Computed values

CaGa4O7 (C2/c), -1% uniaxial strain along [001] | GFN1-xTB (tight binding) | mean atomic volume: 13.2 A^3/atom; vs experimental value: unstrained CaGa4O7 (C2/c): volume = 13.36 Å³/atom (diffraction)
WReS2Te2 (No. 187) | GGA-PBE | density of states N(E) averaged over approximately E_F ± 0.2 eV: 0.332 states/eV per atom
bixbyite gallia, pressure: 5 GPa | PBE0@PBE | calculated bandgap: 4.73 eV; vs experimental value: Ga2O3 (monoclinic, C2/m) at ambient pressure: band gap = 4.9 eV
zinc telluride (ZnTe) (No. 186) | GGA-PBE | mass per unit volume: 5.421 g/cm3 | mean distance to the closest neighbouring atom: 2.676 Å | unit cell dimension a: 4.370 Å | lattice parameter c: 21.45 Å | average of the 4 shortest interatomic distances from the Te site: 2.678 Å; vs experimental value: ZnTe (F-43m): density = 5.51 g/cm³ (300 K)
InAlAs2 (No. 156) | GGA-PBE | mean atomic volume: 26.4 A^3/atom
cubic perovskite barium zirconium oxide, under uniaxial strain of -1.2% in the [001] direction | GGA-PBEsol | energy relative to the unstrained structure: 2.103 meV atom⁻¹ | tension-positive uniaxial stress: -3.671 GPa
ZrMo2ReS8 (No. 156), +2.4% (0001) biaxial strain | rev-vdW-DF2 (remark: doubtful) | density of states N(E) averaged over approximately E_F ± 0.4 eV: 0.279 states/eV per atom
BaMg2Al2 (Cm) | PET-OMat-S (machine-learned potential) | E_form: -0.09 eV atom⁻¹
LuGaO3 (No. 12) | GGA-PBEsol | calculated E_g (direct): 3.232 eV
LaCu3S3 (No. 148) | GGA-PBEsol | E_form: -0.93 eV atom⁻¹
VSe2, sheet, on the lattice of MoSe2 | GGA-PBEsol | net magnetization: 0.33 μB/atom
wurtzite GaAs (P63mc), at 2 GPa | GGA-PBEsol | lowest Γ-point phonon frequency excluding acoustic modes (imaginary reported as negative): 53.00 cm^-1
monoclinic GaAlO3 (No. 12), ε_biax = -3% in the (001) plane, all other strains zero | PBE0@PBE | calculated E_g (direct): 6.749 eV; vs experimental value: GaAlO3 (alloy, R-3c): band gap = 6.45 eV (film, XPS energy-loss onset)
Hf2TiSe4Te2 (P3m1), on the lattice of Hf2ZrSe4Te2 | r²SCAN+D3(BJ) | density of states N(E) averaged over approximately E_F ± 0.2 eV: 0.263 states/eV per atom
CdZn3S2Se2 (No. 156) | SCAN (remark: doubtful: it includes the strain energy of another functional's geometry) | E_form: -0.82 eV atom⁻¹
Ge3Hf3N8 (P-6) | PET-OMat-S (machine-learned potential) | elastic modulus C44: 26.50 GPa | Poisson's ratio ν_H in the Hill approximation: 0.384 | longitudinal wave speed c_L in a polycrystal: 5.217 km/s | aggregate shear-wave velocity V_S: 2.266 km/s | Θ_D (elastic): 309.5 K
GdAg3Si2 (No. 191) | GGA-PBEsol | net magnetization: 1.22 μB/atom
SrTiGeO5 (P21/c), +2.4% biaxial strain in the (001) plane | rigid-ion Morse (force field) (remark: doubtful) | energy relative to the unstrained structure: 9.243 meV atom⁻¹ | avg. in-plane stress (+ = tension): 4.567 GPa
AuIn2Sn2 (No. 15), +3.6% strain along [001], no Poisson relaxation | r²SCAN | density of states N(E) averaged over approximately E_F ± 0.2 eV: 0.442 states/eV per atom | tension-positive uniaxial stress: 2.556 GPa
tungstic oxide (WO3) (No. 113) | GGA-PBE | mean atomic volume: 14.3 A^3/atom; vs experimental value: WO3 (P21/c): volume = 13.22 Å³/atom (diffraction)
niobium(IV) selenide (NbSe2) (No. 166) | DFT-LDA | density of states N(E) averaged over approximately E_F ± 0.2 eV: 0.594 states/eV per atom | average Fermi velocity: 4.744 10⁵ m/s
Sn3SSe5 (No. 146) | PBE+D3(BJ) | directional harmonic mean hole mass ⟨1/m_h*⟩⁻¹: 0.600 mₑ
Li4SrSe2I2 (No. 123) | PBE+D3 | electron effective mass m*: 0.47 mₑ
Sb4S3SeTe2, 2D sheet, uniaxial strain of +1% parallel to the shortest primitive vector | HSE | calculated bandgap: 1.04 eV
AlB5Sb6 (No. 187) | PBE+D4 (remark: doubtful) | density of states N(E) averaged over approximately E_F ± 0.4 eV: 0.271 states/eV per atom
Ti2NbMoS8 (No. 12), +1% (100) biaxial strain | GFN1-xTB (tight binding) | density of states N(E) averaged over approximately E_F ± 0.4 eV: 0.939 states/eV per atom
CaMgNH (I-4m2), on the lattice of CaMgNF | r²SCAN | directional harmonic mean hole mass ⟨1/m_h*⟩⁻¹: 1.048 mₑ
Cr2SeTe (No. 38), -0.75% (100) biaxial strain | GGA-PBEsol | calculated bandgap: 0.00 eV
MnFeNi (No. 156), under uniaxial strain of -0.75% in the [0001] direction | GGA-PBE | density of states N(E) averaged over approximately E_F ± 0.2 eV: 1.263 states/eV per atom | average Fermi velocity: 2.813 10⁵ m/s | energy relative to the unstrained structure: 1.023 meV atom⁻¹ | tension-positive uniaxial stress: -4.276 GPa
LiIrZn2 (Fm-3m) | GGA-PBE | E_form: -0.32 eV atom⁻¹
α-PtO2 (P-3m1), +3.6% biaxial strain in the (0001) plane | PBE+D3(BJ) (remark: without LO-TO splitting) | top zone-centre optical mode: 519 cm^-1; vs experimental value: unstrained PtO2 (α, P-3m1): highest zone-centre phonon = 560 cm⁻¹ (Eg, highest of Raman-active modes only, Raman scattering)
WNbS4 (No. 187) | PBE+D3(BJ) | mass per unit volume: 6.230 g/cm3 | mean distance to the closest neighbouring atom: 2.435 Å | unit cell dimension a: 3.224 Å | lattice parameter c: 11.99 Å | average of the 6 shortest interatomic distances from the Nb site: 2.449 Å